Computed values

GaInIr2 in No. 123 was studied in r²SCAN, where its atomic volume equals 15.3 A^3/atom. Within r²SCAN, Ta3Sc6C6S2Br in No. 164 is found to have a calculated density of 6.87 g/cm3, an E_hull (compound itself excluded from the hull) of 17 meV per atom and a density of states at the Fermi energy of 0.24 per eV per atom. Within HSE, W2BiNaO8 in No. 82 is found to have a theoretical direct gap E_g^dir of 4.74 eV and a theoretical band gap in the presence of spin-orbit coupling of 3.64 eV. Measurements on W2BiNaO8 (alloy, I41/a) find a band gap of 3.47 eV (optical absorption) and a band gap of 3.6 eV (10 K, optical transmission). Within r²SCAN, V2HfO7 in No. 15 is found to have a calculated density of 3.87 g/cm3, an E_hull (compound itself excluded from the hull) of 52 meV per atom and an atomization energy per atom of 6.42 eV per atom. A (001)-oriented surface of Pd3Ni18Ta7 in No. 11 was studied in r²SCAN, where its oxygen adsorption energy calculated with the r²SCAN functional equals -0.70 eV. MgBaLi2Te3 in No. 12 was studied in HSE, where its theoretical band gap E_g equals 3.00 eV. Within r²SCAN+rVV10, RhY3C4 in No. 12 is found to have a K_0 of 122 GPa. Hf4SiN3 in No. 194 was studied in r²SCAN, where its net magnetization equals 0.00 μB/atom. Within r²SCAN, NiCuAl3 in I4mm is found to have an atomic volume of 13.2 A^3/atom. Mo16Ta2H3Te24 in No. 2 was studied in r²SCAN, where its net magnetization equals 0.00 μB/atom. A neutral vacant oxygen site (VO) in IrBiO4 in No. 14 was studied in r²SCAN, where its vacancy-induced change in total magnetic moment equals 1.18 μB. Cu5Y3 in No. 62 was studied in r²SCAN, where its net magnetization equals 0.00 μB/atom. Within r²SCAN, Pt5Ga2Si8 in I4/m is found to have a shear elastic modulus of 38 GPa and an E of 106 GPa. Ca7AgAl17Se32 in P1 was studied in HSE, where its theoretical band gap E_g equals 2.48 eV. AgRh3V2O10 in R-3m was studied in r²SCAN+rVV10, where its ΔH_f equals -1.45 eV per atom. Ba3Cu(PF6)8 in Amm2 was studied in HSE06+D3, where its ΔH_f equals -2.91 eV per atom.